Computed values

DFT-PBEsol run on sodium indate (R-3m, rhombohedral) finished: lattice constant a = 3.239 Å, cell length c = 16.39 Å, volumetric mass density = 5.680 g/cm3, mean distance to the closest neighbouring atom = 2.263 Å, smallest first-neighbour distance of oxygen = 2.204 Å, longest O–X distance (X = first-shell neighbor) = 2.439 Å [observed: a = 3.235 Å (rhombohedral delafossite, hexagonal setting)]
DFT-PBEsol run on zinc-blende beryllium selenide (F-43m, cubic), pressure: 3 GPa finished: lattice constant a = 5.081 Å, volumetric mass density = 4.456 g/cm3, mean distance to the closest neighbouring atom = 2.200 Å, smallest first-neighbour distance of beryllium = 2.200 Å, longest Be–X distance (X = first-shell neighbor) = 2.200 Å, (V − V0)/V0 = -3.451 % [observed: BeSe (cF8, F-43m) at ambient pressure: a = 5.14 Å; BeSe (sphalerite, F-43m) at ambient pressure: density 4.315 g/cm³]
DFT-PBEsol run on thallium bismuth disulfide (R-3m, rhombohedral), pressure: 6 GPa finished: lattice constant a = 3.969 Å, cell length c = 20.79 Å, volumetric mass density = 8.388 g/cm3, mean distance to the closest neighbouring atom = 2.826 Å, smallest first-neighbour distance of bismuth = 2.777 Å, longest Bi–X distance (X = first-shell neighbor) = 2.777 Å [observed: TlBiS2 (R-3m) at ambient pressure: a = 4.104, c = 21.93 Å (X-ray diffraction)]
r2SCAN+D3(BJ) run on GeSSe (P3m1, trigonal) finished: lattice constant a = 3.501 Å, cell length c = 5.994 Å, volumetric mass density = 4.793 g/cm3, mean distance to the closest neighbouring atom = 2.465 Å, smallest first-neighbour distance of selenium = 2.517 Å, longest Se–X distance (X = first-shell neighbor) = 2.517 Å [observed: GeSSe (β): density 3.6 g/cm³ (after shock compression)]
DFT-PBEsol run on ZnSr2N2 (I4/mmm, tetragonal), pressure: 10 GPa finished: lattice constant a = 3.675 Å, cell length c = 12.35 Å, volumetric mass density = 5.348 g/cm3, mean distance to the closest neighbouring atom = 2.057 Å, smallest first-neighbour distance of strontium = 2.454 Å, longest Sr–X distance (X = first-shell neighbor) = 2.602 Å [observed: ZnSr2N2 (I4/mmm) at ambient pressure: a = 3.857, c = 12.935 Å (diffraction)]
DFT-PBEsol run on fluorite-type barium dichloride, pressure: 6 GPa finished: lattice constant a = 6.934 Å, volumetric mass density = 4.148 g/cm3, mean distance to the closest neighbouring atom = 3.003 Å, smallest first-neighbour distance of chlorine = 3.003 Å, longest Cl–X distance (X = first-shell neighbor) = 3.003 Å, (V − V0)/V0 = -12.23 % [observed: BaCl2 (fluorite, Fm-3m) at ambient pressure: a = 7.311 Å; BaCl2 (orthorhombic C23, Pnma) at ambient pressure: density 3.888 g/cm³]
DFT-PBEsol run on B1 strontium monosulfide finished: lattice constant a = 5.977 Å, volumetric mass density = 3.724 g/cm3, mean distance to the closest neighbouring atom = 2.988 Å, S–neighbour distance averaged over the 6 closest atoms = 2.988 Å [observed: a = 6.02 Å (298 K), density 3.7 g/cm³ (cubic, 288 K)]
DFT (r2SCAN) run on LiC (Immm, orthorhombic), pressure: 4 GPa finished: lattice constant a = 3.482 Å, b-axis lattice constant = 4.738 Å, volumetric mass density = 1.475 g/cm3, mean distance to the closest neighbouring atom = 1.692 Å, smallest first-neighbour distance of carbon = 1.248 Å, longest C–X distance (X = first-shell neighbor) = 1.248 Å [observed: LiC (orthorhombic, Immm) at ambient pressure: density 1.3 g/cm³; LiC (Immm): a = 3.652, b = 4.831, c = 5.434 Å (diffraction, on the paper's own axes)]